BaFe2S4 (space group No. 87) (-1.5% uniaxial strain along [001], other dimensions held) was studied in LDA, where its E_strain equals 3.036 meV atom⁻¹ and its longitudinal stress in uniaxial tension (+) or compression (−) equals -3.259 GPa.
Within GGA-PBEsol, CO4Sn (space group No. 5) is found to have an electron effective mass m* of 0.43 mₑ.
GeSn2N4 (space group P21/m) (-1% uniaxial strain along [001]) was studied in HSE06@PBE, where its calculated energy band gap equals 1.85 eV.
Within PET-MAD-S 1.6 (machine-learned potential), ZrHfN2 (space group P4/mmm) is found to have a bulk modulus K of 218 GPa.
Within rSCAN, a 2D sheet of ordered In0.5Ga0.5Se (+4.8% biaxial strain in its plane) is found to have an E_strain of 36.20 meV atom⁻¹ and an average in-plane stress σ2D (+ tensile, − compressive) of 3.296 N/m.
Within GGA-PBEsol, GePd2 (space group No. 194) (at 7.5 GPa) is found to have a volume per atom of 14.1 A^3/atom.
As2SSbTe2 (space group No. 164) was studied in r²SCAN, where its volume per atom equals 25.0 A^3/atom.
alpha-quartz O2Si (space group No. 154) (+1.6% biaxial strain in the (0001) plane, other dimensions held) was studied in PBE0@PBE, where its calculated direct band gap equals 8.519 eV. In experiments on unstrained O2Si (P42/mnm), the optical gap is 8.75 eV (single crystal, 290 K, optical absorption threshold).
Within GGA-PBE, AgCl2Li (space group No. 123) is found to have a formation energy from the elements of -1.15 eV per atom.
A sheet of SnGeSe2 was studied in rev-vdW-DF2, where its electron effective mass m* equals 0.28 mₑ.
InSc3N4 (space group P-6m2) was studied in r²SCAN, where its electron effective mass m* equals 0.28 mₑ.
Mg2Zn2Se3Te (space group Pm) was studied in vdW-DF, where its volume per atom equals 28.5 A^3/atom.
Within GGA-PBE, Ru (-2.4% biaxial strain in the (10-10) plane) is found to have a minimum optical phonon frequency ω_min at the Γ point (imaginary modes negative) of 209.1 cm-1.
GeN4Si2 (space group No. 160) (+2.4% biaxial strain in the (11-20) plane) was studied in LDA, where its volume per atom equals 9.0 A^3/atom.
Within PET-MAD-S 1.6 (machine-learned potential), GaP is found to have a bulk modulus K of 78 GPa. Experimentally, it has a bulk modulus of 89 GPa (cubic).
Within LAK, SrHfS3 (space group Pm-3m) is found to have a volume per atom of 24.8 A^3/atom.
Within GGA-PBEsol, MoO8Ta3 (space group No. 71) (at 20 GPa) is found to have a calculated energy band gap of 0.00 eV.
Within HSEsol, ScTaO4 (space group P-4m2) is found to have a calculated direct band gap of 4.328 eV.
Ag3BrI2 (space group No. 164) was studied in HSE06, where its calculated energy band gap equals 1.39 eV.
ordered In0.5Ga0.5P (space group No. 156) was studied in MS2, where its calculated energy band gap equals 1.04 eV. In the lab, In0.5Ga0.5P (phase not stated) shows a band gap of 1.8 eV.
A 2D sheet of GaS was studied in GGA-PBE, where its minimum optical phonon frequency ω_min at the Γ point (imaginary modes negative) equals 68.56 cm-1.
Within GGA-PBEsol, InN7Sc5Y (space group No. 8) (+2% biaxial strain in the (001) plane, other dimensions held) is found to have a calculated energy band gap of 0.37 eV.
Within SevenNet-0 (machine-learned potential), As6Ga7P (space group No. 160) is found to have a volume per atom of 23.3 A^3/atom.
ordered W0.75Mo0.25B2 (space group No. 156) (-0.8% uniaxial strain along [0001]) was studied in MACE-MPA-0 (machine-learned potential), where its volume per atom equals 9.3 A^3/atom.
AsNb2P3Ta2 (space group No. 25) (+2.4% uniaxial strain along [100], other dimensions held) was studied in r²SCAN (remark: doubtful: the k-mesh, or the interpolation on it, may be too coarse), where its density of electronic states g(E) within roughly 0.2 eV on either side of the Fermi level equals 0.111 states/eV per atom.
B2 CdSc (at 1 GPa) was studied in GGA-PBEsol, where its density of electronic states g(E) within roughly 0.2 eV on either side of the Fermi level equals 1.055 states/eV per atom and its mean Fermi speed equals 3.340 10⁵ m/s.
Within LDA, MgMn2Se4 (space group No. 227) (spins alternating (001) planes) is found to have a volume per atom of 19.9 A^3/atom.
AlB5Sb6 (space group P-6m2) was studied in PBE+D3(BJ), where its formation energy from the elements equals 0.99 eV per atom.
CoCu5Sn6 (space group No. 148) (-1.5% biaxial strain in the (0001) plane) was studied in GGA-PBE, where its a-axis lattice constant equals 7.016 Å, its unit-cell parameter c equals 15.62 Å, its mass density equals 8.144 g/cm³, its average nearest-neighbour interatomic distance equals 2.573 Å, its min. Cu–1NN distance equals 2.549 Å and its longest Cu–X distance (X = first-shell neighbor) equals 2.730 Å.
WMoGe2Si2 (space group P4mm) was studied in GGA-PBEsol, where its density of electronic states g(E) within roughly 0.2 eV on either side of the Fermi level equals 0.171 states/eV per atom.
Within WC, Cs2FBr (space group Fm-3m) is found to have a calculated direct band gap of 4.867 eV.
AlLuO3 (space group No. 161) (-0.8% biaxial strain in the (0001) plane) was studied in GGA-PBEsol, where its volume per atom equals 9.9 A^3/atom.